Simulation summary

- natisite-type Li₂TiGeO₅: PBE+U volume 11.2 Å³ per atom
- Ti₅CoIn₂N₂ (I4/mmm): WC (remark: not the ground state) density of states within about 0.4 eV of the Fermi level 0.955 states/eV per atom, spin polarisation near the Fermi level -10.00 %, largest spin moment on one atom 0.743 μB
- TaTi3Si4 (Pmmm), neutral Ta-on-Si antisite (site 1 of 2), 32-atom cell: GGA-PBEsol mean outward shift of the defect site's first shell of neighbours 0.017 Å, largest shift of a host atom 0.113 Å
- WMoSe4 (P-6m2), Te substituting for Se (next to 3 Mo), 1 in 16: HSE calculated widest gap near the Fermi level 1.251 eV, calculated gap between filled and empty levels 1.251 eV; vs observed: Mo0.5W0.5Se2 (monolayer, P63/mmc): optical gap 1.65 eV (monolayer, 12 K, photoluminescence)